Calculated properties

| formula | symmetry | method | remark | result | lab value |
|---|---|---|---|---|---|
| rhombohedral rhenium chloride (ReCl₃) | #166 | r2SCAN | it relaxed far from the starting structure | cell length a 10.286 Å; lattice parameter c 22.206 Å | a = 10.33, c = 20.36 Å (single crystal, high-temperature form, hexagonal axes, X-ray diffraction) |
| monoclinic chromium phosphide (CrP₄) | #15 | MS2 | - | cell length a 5.181 Å; unit-cell parameter b 10.856 Å; lattice parameter c 5.918 Å; unit-cell angle β 111.51 ° | a = 5.191, b = 10.76, c = 5.771 Å (on the paper's own axes) |